Simulation summary

[PET-OMat-S (machine-learned potential)] tetragonal niobium monophosphide (NbP) [I41md, No. 109]: average volume per atom = 16.2 A^3/atom
[r2SCAN meta-GGA] rocksalt scandium monosulphide [Fm-3m, No. 225]: average volume per atom = 17.7 A^3/atom [observed: volume = 17.23 Å³/atom (diffraction)]
[DFT (PBE)] Li2CuClBr2 [P3m1]: average volume per atom = 20.0 A^3/atom
[r2SCAN meta-GGA] orthorhombic CuBiO2 [Immm, No. 71], -1.5% isotropic strain within the (010) plane: average volume per atom = 16.2 A^3/atom